Calculated properties

Q: What does DFT (PBE) give for an ultrathin sheet of GeCrTe₃?
A: The lattice parameter a is 6.892 angstrom, the average nearest-neighbor distance is 2.612 angstrom, the geometric thickness (center to center of the outermost atoms) is 3.445 angstrom, the shortest Cr–neighbor distance in the first coordination shell is 2.773 angstrom and the longest Cr bond length in the first coordination shell is 2.773 angstrom.

When TiO2 (phase not stated) is measured, the band gap is 3.05 eV (at T above 800 K).
Q: What does HSE03 give for TiO₂ in P4₂/nmc?
A: The calculated VBM–CBM gap is 3.7 eV.

Q: What does DFT (PBE) give for ordered Hf₀.₅Zr₀.₅O₂ in I4₁/a (remark: doubtful)?
A: The directionally averaged hole effective mass (harmonic mean) is 1.589 mₑ.

Q: What does HSE06@PBE give for KRbAu2O4 in Amm2 (-3% biaxial strain in the (001) plane, other dimensions held)?
A: The calculated direct band gap is 3.836 eV.

Task: estimate the rev-vdW-DF2 result for NiHgO₄ in Amm2.
Answer: density ρ 8.085 g/cc, average nearest-neighbor distance 1.975 angstrom, lattice parameter a 3.711 angstrom, lattice constant b 2.996 angstrom, lattice constant c 11.94 angstrom and average nearest-neighbor distance at the 6-coordinate Hg site 2.356 angstrom

Q: What does GLLB-SC give for ordered Sc₀.₇₅Al₀.₂₅N in P4̄3m (uniaxial [110] strain of +0.75%)?
A: The electron band mass is 0.44 mₑ.

Q: What does PET-MAD-S 1.6 (machine-learned potential) give for TaTiSi2 in Cmmm?
A: The lowest zone-center optical phonon frequency (negative if imaginary) is -83.35 1/cm.

Task: estimate the DFT (PBEsol) result for Ba₃ZrNb₂O₉ in P4/mmm (constrained to the Ba₃ZrTi₂O₉ lattice).
Answer: mean density of states in a window of roughly ±0.4 eV centred on E_F 0.168 states/eV per atom

Task: estimate the PET-OMat-S (machine-learned potential) result for Ru2CoPdSi8 in P2/m.
Answer: compression modulus 153 GPa

Q: What does SevenNet-0 (machine-learned potential) give for ordered Ge₀.₅Si₀.₅O₂ in P3 (P3 chemical order, 50% hetero-pairs)?
A: The ΔE_f is -2.2 eV atom⁻¹.

Q: What does DFT (PBE) give for LiTiV₂O₆ in Cm?
A: The net spin moment is 0.3 Bohr magnetons per atom.

Q: What does revPBE give for AgCl in P63mc?
A: The lowest zone-center optical phonon frequency (negative if imaginary) is 22.87 1/cm.

Q: What does PBE+U give for Li₄MnF₈ in P2?
A: The net spin moment is 0.2 Bohr magnetons per atom.

Measurements on unstrained GdAgGe (P-62m) find a volume of 20.92 Å³/atom (diffraction).
Task: estimate the DFT (PBEsol) result for GdAgGe in P6̄2m ((0001) biaxial strain, ε = +0.8%).
Answer: cell volume per atom 21 Å³/atom

Task: estimate the DFT (PBEsol) result for GaGe₂SbSe₅ in P3m1 (remark: doubtful: it includes the strain energy of another functional's geometry).
Answer: ΔE_f -0.3 eV atom⁻¹

Q: What does PW91 give for BaFe2ZrO6 in P4/mmm?
A: The mean density of states in a window of roughly ±0.2 eV centred on E_F is 0.512 states/eV per atom, the electron spin polarization in an energy window around E_F is -61.06 % and the largest single-site spin moment (m_max) is 2.362 Bohr magnetons.

Q: What does DFT (PBEsol) give for rhombohedral double perovskite Ba₂BiTaO₆ ((0001) biaxial strain, ε = +1%)?
A: The cell volume per atom is 16 Å³/atom.

Measurements on unstrained Ti2O3 (R-3c) find a = 5.16, c = 13.57 Å.
Task: estimate the DFT (PBE) result for alpha-Ti₂O₃ (uniaxial [112̄0] strain of -0.5%) (remark: doubtful: the cell may not be fully relaxed).
Answer: lattice constant c 14.05 angstrom, shortest O–neighbor distance in the first coordination shell 2.018 angstrom, longest O bond length in the first coordination shell 2.081 angstrom and mean transverse normal strain 0.183 %

Task: estimate the WC result for Zr₂AgNi in P4/mmm.
Answer: ΔE_f -0.2 eV atom⁻¹

Q: What does PET-OMat-S (machine-learned potential) give for CuMn₂BiSe₄ in Cm (uniaxial [010] strain of +1%)?
A: The cell volume per atom is 27 Å³/atom.

Task: estimate the DFT (LDA) result for ordered Ga₀.₇₅Al₀.₂₅P in P3m1 (uniaxial [0001] strain of +1%).
Answer: cell volume per atom 20 Å³/atom

Q: What does DFT (PBEsol) give for an ultrathin sheet of ordered PdSe₀.₅Te₀.₅ (constrained to the Ni₂SeTe lattice)?
A: The mean density of states in a window of roughly ±0.2 eV centred on E_F is 0.799 states/eV per atom.

Q: What does DFT (PBEsol) give for PtPdZn₂ in Pmmm?
A: The ΔE_f is -0.6 eV atom⁻¹.

Q: What does PET-OMat-S (machine-learned potential) give for ordered SnGe₀.₅Si₁.₅N₄ in Pm?
A: The ΔE_f is -0.4 eV atom⁻¹.